Simulation summary

| Crystal | Symmetry | Case | Method | Remark | Result | lab value |
|---|---|---|---|---|---|---|
| HgTe | F-43m | - | PBEsol | doubtful | mean atomic volume 34.5 A^3/atom | volume = 33.50 Å³/atom (diffraction) |
| Cu2TlSe2 | I4/mmm | - | vdW-DF-cx | - | mean atomic volume 21.2 A^3/atom | - |
| FeCoZnSi | F-43m | at 3 GPa | SCAN | - | mean atomic volume 11.5 A^3/atom | - |
| NiAs-type TiSe | - | - | LDA | - | density of states within about 0.2 eV of the Fermi energy 0.608 states/eV per atom; Fermi velocity averaged over the Fermi surface 2.598 10⁵ m/s | - |
| Hf2SnZrSi4O16 | Immm | (001) in-plane biaxial strain of -2.4% | PET-MAD-S 1.6 (machine-learned potential) | - | mean atomic volume 9.8 A^3/atom | - |
| Cu2NiAl | F-43m | on the lattice of Cu2NiSn | PBE | - | total magnetic moment per atom 0.00 μ_B/atom | - |
| Nb3As | Pm-3n | - | LDA | doubtful | density of states within about 0.2 eV of the Fermi energy 0.456 states/eV per atom | - |
| Ir3Ti3GeSi2 | P-62m | - | WC | - | density of states within about 0.2 eV of the Fermi energy 0.704 states/eV per atom | - |
| ZnPbTe2 | P3m1 | - | PBE | - | effective mass of electrons 0.68 m₀ | - |
| InS | - | 2D sheet | PBE | - | conduction band minimum below the vacuum level 4.65 eV | - |
| Zr2SiN4 | Cc | - | PBE | doubtful | effective mass of electrons 1.71 m₀ | - |
| WVSi4 | C2/m | (001) in-plane biaxial strain of +1% | MACE-MPA-0 (machine-learned potential) | - | total energy per atom referenced to zero strain 3.967 meV per atom; ⟨σ∥⟩ (tension positive) 4.767 GPa | - |